Calculated properties

## In2O3 in C2/m, -0.5% uniaxial strain along [001]
PET-MAD-S 1.6+D3(BJ) (machine-learned potential) results
mean atomic volume: 13 Å^3/atom
experiment: unstrained In2O3 (R-3c): volume 12.61 Å³/atom (diffraction)

## CrNiSiO5 in C2/c
PBE+U results
mean atomic volume: 11 Å^3/atom

## orthorhombic Pb2MnVO6 in Pmm2, No. 25
DFT-PBEsol results
mean atomic volume: 12 Å^3/atom

## orthorhombic YBa2Cu3O7 in Pmmm, No. 47
DFT-PBEsol results
mean atomic volume: 13 Å^3/atom
experiment: volume 13.33 Å³/atom (diffraction)

## rhombohedral Ba3Sn3SiGe2 in R32, No. 155
DFT-PBE results
mean atomic volume: 32 Å^3/atom

## trigonal ordered Hg0.25Zn0.75S in P3m1, No. 156, (0001) biaxial strain, ε = +0.75%
DFT-PBE results
mean atomic volume: 22 Å^3/atom

## tetragonal Fe3Ni2 in P4/mmm, No. 123, (001) biaxial strain, ε = +2.4%
PET-OMat-S (machine-learned potential) results
mean atomic volume: 12 Å^3/atom

## tetragonal Sr2NbPbO6 in P4/mmm, No. 123
MACE-MPA-0 (machine-learned potential) results
mean atomic volume: 15 Å^3/atom

## CuPt-ordered GaAs0.5Sb0.5 in R3m, No. 160
DFT (LDA) results
mean atomic volume: 25 Å^3/atom

## monoclinic WVCN in P2/m, No. 10
PET-OMat-S (machine-learned potential) results
mean atomic volume: 10 Å^3/atom

## α′-Ag3In in Pm-3m, No. 221
PET-OMAD-S (machine-learned potential) results
mean atomic volume: 18 Å^3/atom
experiment: volume 17.79 Å³/atom (diffraction)

## hexagonal MoP in P-6m2, No. 187
rSCAN results
mean atomic volume: 14 Å^3/atom
experiment: volume 14.35 Å³/atom (diffraction)

## cubic LaRh3B in Pm-3m, No. 221, +2.25% [001] uniaxial strain
MACE-MPA-0 (machine-learned potential) results
mean atomic volume: 16 Å^3/atom
experiment: unstrained LaRh3B (Pm-3m): volume 15.27 Å³/atom (diffraction)

## trigonal ordered Ga0.5In0.5Sb in P3m1, No. 156
PET-OMAD-S (machine-learned potential) results
mean atomic volume: 32 Å^3/atom

## hexagonal AlB5N6 in P-62m, No. 189
GFN1-xTB (tight binding) results
mean atomic volume: 10 Å^3/atom

## triclinic ordered HgS0.5Se0.5 in P1, No. 1
PET-OMat-S (machine-learned potential) results
mean atomic volume: 29 Å^3/atom

## 1T-PtTe2
rev-vdW-DF2 results
mean atomic volume: 25 Å^3/atom
experiment: volume 24.43 Å³/atom (diffraction)

## Hf3Zr3Al2N2 in Amm2, +1.2% biaxial strain in the (100) plane
PET-OMat-S (machine-learned potential) results
mean atomic volume: 17 Å^3/atom

## AlB2N3 in Imm2
MACE-MPA-0 (machine-learned potential) results
mean atomic volume: 7 Å^3/atom

## TaNbO5 in I4mm
PET-OMAD-S (machine-learned potential) results
mean atomic volume: 19 Å^3/atom

## tetragonal ordered Ga0.5Al0.5N in P-4m2, No. 115
DFT-PBE results
mean atomic volume: 11 Å^3/atom

## cubic CsRbSnI6 in F-43m, No. 216
DFT-PBEsol results
mean atomic volume: 42 Å^3/atom

## tetragonal LuYSc2O6 in P4/mmm, No. 123
MACE-MPA-0 (machine-learned potential) results
mean atomic volume: 13 Å^3/atom

## V2ZrTiN4 in Pmm2
PET-OMat-S (machine-learned potential) results
mean atomic volume: 10 Å^3/atom

## tetragonal Pb5S2Se2Te in I4mm, No. 107, ordered, space group I4mm, 40% unlike pairs
PET-OMAD-S (machine-learned potential) results
mean atomic volume: 29 Å^3/atom

## trigonal MgZn5O6 in P3m1, No. 156, -1% [1-100] uniaxial strain
rigid-ion Morse (force field) results
mean atomic volume: 12 Å^3/atom

## trigonal GeScSb3Te7 in P3m1, No. 156
DFT (LDA) results
mean atomic volume: 30 Å^3/atom

## monoclinic LiNbO3 in C2/m, No. 12
DFT-PBEsol results
mean atomic volume: 12 Å^3/atom
experiment: LiNbO3 (R3c): volume 10.62 Å³/atom (293 K, diffraction)

## monoclinic WTi3O8 in C2/m, No. 12, (010) biaxial strain, ε = +2.25%
DFT-PBE results
mean atomic volume: 11 Å^3/atom

## hexagonal HfSiO4 in P-6m2, No. 187, (10-10) biaxial strain, ε = -1%
DFT-r2SCAN results
mean atomic volume: 23 Å^3/atom
experiment: unstrained HfSiO4 (I41/amd): volume 10.73 Å³/atom (diffraction)

## rhombohedral ordered In0.5Ga0.5Se in R3m, No. 160, (0001) biaxial strain, ε = -0.8%
DFT (LDA) results
mean atomic volume: 26 Å^3/atom

## rhombohedral ScLuO3 in R-3c, No. 167
DFT-PBE results
mean atomic volume: 14 Å^3/atom